ordered Nb0.5Ta0.5SiC2 (P3m1)
functional: r2SCAN+SOC
average DOS within approximately ±0.2 eV of the Fermi level: 0.349 states/eV per atom

Co2ZnSn (Fm-3m), +0.8% (110) biaxial strain
functional: rMGGAC
remark: doubtful: the run may have ended in a false, metastable or unconverged electronic or spin state
average DOS within approximately ±0.2 eV of the Fermi level: 0.533 states/eV per atom
average Fermi velocity: 5.596 10⁵ m/s
degree of spin polarisation around EF: -18.23 %
maximum local spin moment: 0.885 μB

W2CuPt (P4/mmm)
functional: SOGGA
remark: doubtful
average DOS within approximately ±0.2 eV of the Fermi level: 0.796 states/eV per atom
average Fermi velocity: 3.680 10⁵ m/s

V3PtN (Pm-3m)
functional: optB88-vdW+SOC
average DOS within approximately ±0.2 eV of the Fermi level: 0.955 states/eV per atom

NbRu3Si4 (R3), on the lattice of NbCo3Si4
functional: DFT-LDA
average DOS within approximately ±0.2 eV of the Fermi level: 0.490 states/eV per atom

Ag3Te2 (P4mm)
functional: HSEsol+SOC
average DOS within approximately ±0.2 eV of the Fermi level: 0.295 states/eV per atom

Y4AgZn (P4/mmm)
functional: HSE12s+SOC
average DOS within approximately ±0.2 eV of the Fermi level: 0.847 states/eV per atom

W (Im-3m), +2.25% [110] uniaxial strain, lateral dimensions fixed
functional: OFR2
average DOS within approximately ±0.2 eV of the Fermi level: 0.445 states/eV per atom
average Fermi velocity: 8.014 10⁵ m/s
Drude plasma energy ħω_p averaged over directions: 7.367 eV
direction-averaged ρλ: 8.710 10⁻¹⁶ Ω m²
energy difference ΔE with respect to the unstrained lattice: 11.75 meV atom⁻¹
longitudinal stress in uniaxial tension (+) or compression (−): 10.63 GPa
experimental value: W (Im-3m): product of resistivity and mean free path = 10.1 10⁻¹⁶ Ω m² (film, by Fuchs' model, Fuchs-Sondheimer fit of resistivity against thickness); unstrained W (Im-3m): plasma energy = 6.41 eV (Drude fit by eye to infrared optical constants)

NbCo2Ni (P4/mmm)
functional: DFT-LDA
average DOS within approximately ±0.2 eV of the Fermi level: 0.826 states/eV per atom
average Fermi velocity: 2.190 10⁵ m/s
degree of spin polarisation around EF: -35.83 %
maximum local spin moment: 0.340 μB

Y2AgC (R-3m)
functional: HSE
average DOS within approximately ±0.2 eV of the Fermi level: 0.786 states/eV per atom
average Fermi velocity: 3.447 10⁵ m/s

W2RuNi (Pmm2), -1% axial strain in the [001] direction
functional: GGA-PBEsol
remark: doubtful: the average over energy may be far from the value at the Fermi level itself, and can even change the other way
average DOS within approximately ±0.2 eV of the Fermi level: 0.879 states/eV per atom

Pd8TeS (P-4), -0.8% biaxial strain in the (001) plane
functional: r2SCAN+SOC
average DOS within approximately ±0.2 eV of the Fermi level: 0.456 states/eV per atom
energy difference ΔE with respect to the unstrained lattice: 0.809 meV atom⁻¹
mean in-plane stress (negative in compression): -0.975 GPa

ZrPd5As (P4/mmm)
functional: HSE
average DOS within approximately ±0.2 eV of the Fermi level: 0.295 states/eV per atom

BaCaZnAg (Amm2)
functional: r²SCAN
average DOS within approximately ±0.2 eV of the Fermi level: 0.684 states/eV per atom
average Fermi velocity: 4.182 10⁵ m/s
Drude plasma energy ħω_p averaged over directions: 3.545 eV
direction-averaged ρλ: 21.90 10⁻¹⁶ Ω m²

MgLa2YN (P4/mmm), cell parameters taken from MgLa2InN
functional: HSE
average DOS within approximately ±0.2 eV of the Fermi level: 0.904 states/eV per atom

Zn4Al (C2/m)
functional: GGA-PBEsol
average DOS within approximately ±0.2 eV of the Fermi level: 0.284 states/eV per atom
Drude plasma energy ħω_p averaged over directions: 10.53 eV
direction-averaged ρλ: 6.689 10⁻¹⁶ Ω m²

ScPdNi4 (F-43m), -1.5% axial strain in the [110] direction
functional: r²SCAN
average DOS within approximately ±0.2 eV of the Fermi level: 1.057 states/eV per atom
energy difference ΔE with respect to the unstrained lattice: 2.083 meV atom⁻¹
longitudinal stress in uniaxial tension (+) or compression (−): -3.611 GPa

Ru3Pt2Ni (P4/mmm), +0.75% (100) biaxial strain
functional: SCAN
average DOS within approximately ±0.2 eV of the Fermi level: 1.156 states/eV per atom

Ir (R-3m)
functional: r²SCAN
average DOS within approximately ±0.2 eV of the Fermi level: 1.016 states/eV per atom
average Fermi velocity: 5.607 10⁵ m/s
Drude plasma energy ħω_p averaged over directions: 8.513 eV
bare in-plane plasma frequency ωp,ab: 8.957 eV
ħω_p,c: 7.549 eV
direction-averaged ρλ: 4.664 10⁻¹⁶ Ω m²
experimental value: Ir (Fm-3m): product of resistivity and mean free path = 3.8 10⁻¹⁶ Ω m² (film, 295 K, by Fuchs' model, Fuchs-Sondheimer fit of resistivity against thickness)

Ti2VAg (P42/mmc)
functional: HISS
average DOS within approximately ±0.2 eV of the Fermi level: 0.613 states/eV per atom

TiWSi (P4/nmm)
functional: MS2
average DOS within approximately ±0.2 eV of the Fermi level: 0.670 states/eV per atom

OsCu5 (Cmmm), on the lattice of OsPt5
functional: DFT-LDA
average DOS within approximately ±0.2 eV of the Fermi level: 0.937 states/eV per atom

SnPtGe (F-43m)
functional: r²SCAN
average DOS within approximately ±0.2 eV of the Fermi level: 0.353 states/eV per atom
average Fermi velocity: 8.344 10⁵ m/s
VRH shear modulus G: 18.72 GPa
Young's modulus (Voigt–Reuss–Hill average): 53.31 GPa
second-order elastic constant C11: 149.4 GPa
second-order elastic constant C12: 100.2 GPa

AlMo5 (Cmmm)
functional: r2SCAN+SOC
average DOS within approximately ±0.2 eV of the Fermi level: 0.774 states/eV per atom

Ti2Ru3Al (P4/mmm)
functional: PBEsol+SOC
average DOS within approximately ±0.2 eV of the Fermi level: 0.432 states/eV per atom

Y2AuCu3 (P4mm)
functional: GGA-PBEsol
average DOS within approximately ±0.2 eV of the Fermi level: 0.399 states/eV per atom
Drude plasma energy ħω_p averaged over directions: 4.249 eV
bare in-plane plasma frequency ωp,ab: 4.666 eV
ħω_p,c: 3.256 eV
direction-averaged ρλ: 16.16 10⁻¹⁶ Ω m²
bulk resistivity × MFP, basal plane: 13.68 10⁻¹⁶ Ω m²

IrIn6 (P4/mmm), -3% (110) biaxial strain
functional: HISS
average DOS within approximately ±0.2 eV of the Fermi level: 0.400 states/eV per atom
mean in-plane stress (negative in compression): -3.386 GPa

Sc2Zn2Sn (Cmmm)
functional: GGA-PBEsol
average DOS within approximately ±0.2 eV of the Fermi level: 0.873 states/eV per atom
VRH shear modulus G: 47.36 GPa
Young's modulus (Voigt–Reuss–Hill average): 119.5 GPa
Drude plasma energy ħω_p averaged over directions: 4.080 eV
direction-averaged ρλ: 12.07 10⁻¹⁶ Ω m²
Hill-averaged Poisson ratio: 0.262

Pt7Ag (Fm-3m), cell parameters taken from Pt7Ni
functional: LAK
remark: doubtful
average DOS within approximately ±0.2 eV of the Fermi level: 1.217 states/eV per atom

PdCu6Ge (P-6m2)
functional: r2SCAN-L
average DOS within approximately ±0.2 eV of the Fermi level: 0.289 states/eV per atom

Sb3GaN2As2 (Cmm2), on the lattice of In3GaN2As2
functional: GGA-PBEsol
average DOS within approximately ±0.2 eV of the Fermi level: 0.321 states/eV per atom

PbGe2Si2 (R3m)
functional: HSE
average DOS within approximately ±0.2 eV of the Fermi level: 0.026 states/eV per atom